formula & symmetry & case & method & result & expt. \\
\hline
WTiAl10 & P312, trigonal & - & PET-OMAD-S (machine-learned potential) & V/N 15.4 A^3/atom & - \\
MnCoFe6 & R-3m, rhombohedral & - & MEAM (force field) & B0 173 GPa & - \\
HfPtS2Se2 & - & sheet, +1.6% biaxial strain in its plane & LDA & directionally averaged hole effective mass (harmonic mean) 0.315 m₀ & - \\
SiGe & I-4m2, tetragonal & +2% uniaxial strain along [110] & r2SCAN & V/N 21.7 A^3/atom & - \\
TiVCN & R3m, rhombohedral & on the lattice of TiNbCN & PBEsol & N(E) within ~0.2 eV of EF 0.488 states/eV per atom; Fermi velocity averaged over the Fermi surface 3.780 10⁵ m/s & - \\
RuRhCo2 & C2/m, monoclinic & +2% biaxial strain in the (100) plane & PET-OMat-S (machine-learned potential) & strain-induced change in total energy 13.01 meV/atom; direction-averaged in-plane stress σip (positive for tension) 7.977 GPa & - \\
MnAl2Te4 & Fmm2, orthorhombic & - & AM05+U & net magnetic moment μ 0.00 μB per atom & - \\
3C-SiC & F-43m & - & MACE-MPA-0 (machine-learned potential) & V/N 10.6 A^3/atom & volume = 10.35 Å³/atom (diffraction) \\